RhCo (space group C2/m) | vdW-DF-cx (remark: doubtful: it includes the strain energy of another functional's geometry) | formation energy 0.1 eV/atom
MnPd₂Co (space group I4/mmm) | r2SCAN | density of states within about 0.2 eV of the Fermi level 0.544 states/eV per atom | mean Fermi velocity 4.396 10⁵ m/s | spin polarisation near the Fermi level -52.82 % | largest spin moment on one atom 3.915 μB
FePd₇ (space group Fm3̄m), +2.25% biaxial strain in the (110) plane, other dimensions held | PBEsol | density of states within about 0.2 eV of the Fermi level 1.366 states/eV per atom | spin polarisation near the Fermi level -35.16 % | largest spin moment on one atom 3.341 μB | magnetocrystalline anisotropy (positive for an easy axis) 0.006 meV/atom | magnetocrystalline anisotropy per volume (positive for an easy axis) 0.062 MJ/m³ | orbital moment of the most magnetic element 0.083 μB
TlHBr₂ (space group I4/mcm) | WC | shear modulus (Hill average) 7.63 GPa | Young's modulus (Hill average) 20.29 GPa | elastic constant C11 33.60 GPa | elastic constant C12 20.33 GPa | elastic constant C13 15.26 GPa
Ba2CaReO6 (space group I4/m) | SCAN+rVV10 | formation energy -2.8 eV/atom
wurtzite ZnO (space group P63mc), +2.4% biaxial strain in the (10-10) plane | r2SCAN | volume 12 Å³/atom; vs observed: unstrained ZnO (P63mc): volume = 11.90 Å³/atom (293 K, diffraction)
C40 vanadium disilicide (space group P6₂22), -2% uniaxial strain along [0001] | LDA | density of states within about 0.2 eV of the Fermi level 0.547 states/eV per atom
W5Al2C3 (space group R-3m) | HSE06 | calculated band gap 0.0 eV
Zr4N3 (space group R3m), +1.6% biaxial strain in the (0001) plane | PBEsol | volume 14 Å³/atom
Ti9O17 (space group P-1), +2% biaxial strain in the (010) plane | PBEsol | volume 11 Å³/atom; vs observed: unstrained Ti9O17 (P-1): volume = 10.45 Å³/atom (diffraction)
WO3 (space group Pm-3m), at 10 GPa | GLLB-SC (remark: doubtful) | mean electron effective mass 0.35 m_e; vs observed: WO3 (P21/c) at ambient pressure: electron mass = 0.9 m_e (298 K, approximate value)
Ag2SnGeSi2P6 (space group P1), P1 order with 43% unlike pairs | r2SCAN | volume 21 Å³/atom